[PBEsol] cubic SrZrO3 [Pm-3m], +2% biaxial strain in the (111) plane: calculated min. direct gap = 3.300 eV
[LAK] WC-type NbN [P-6m2]: calculated bandgap = 0.00 eV; vs observed: NbN (Fm-3m): band gap = 0 eV (a metal, no gap)
[MACE-MPA-0 (machine-learned potential)] orthorhombic tridymite (silica) [C2221]: cell volume per atom = 15.8 Å³ per atom; vs observed: volume = 15.08 Å³/atom (diffraction)
[PBE] CuBiOTe [P4/nmm], +1% biaxial strain in the (001) plane: cell volume per atom = 20.2 Å³ per atom
[PBEsol] MnPtNi2 [Cmmm] (remark: not the ground state): crystal density = 12.41 g/cc, mean distance to the closest neighbouring atom = 2.571 Å, lattice parameter along the a axis = 5.182 Å, cell parameter along the b axis = 7.086 Å, cell length c = 2.679 Å, ⟨d⟩ from the Mn site to its 12 NNs = 2.592 Å
[PBE] ordered Cd0.5Zn0.5GeO3 [R3] (remark: doubtful): directionally averaged hole effective mass (harmonic mean) = 2.542 m₀
[PET-OMat-S (machine-learned potential)] Co2Li9Ca [P6/mmm]: cell volume per atom = 17.7 Å³ per atom
[LDA] Ni3CoSi8 [R-3m], under uniaxial strain of +2% in the [100] direction: mean lateral strain ε_lat = -0.627 %
[PBE+D3(BJ)] NiSbTe4 [P2/m], biaxially strained by +1.6% in the (010) plane, cell otherwise fixed: density of states within about 0.2 eV of the Fermi energy = 0.598 states/eV per atom, strain energy = 5.223 meV per atom, half-trace of the in-plane stress tensor (compression negative) = 1.926 GPa
[PBE] ScZnAuC2 [P-4m2]: crystal density = 7.206 g/cc, mean distance to the closest neighbouring atom = 2.264 Å, lattice parameter along the a axis = 3.908 Å, cell length c = 4.999 Å, ⟨d⟩ from the Au site to its 6 NNs = 2.451 Å
[PET-OMat-S (machine-learned potential)] ZrCu2MgO4 [P-6m2]: lowest optical-branch frequency at the BZ center (negative for an imaginary mode) = 13.10 1/cm
[PET-MAD-S 1.6 (machine-learned potential)] Hf5SiN8 [I-4]: E_form = -1.62 eV per atom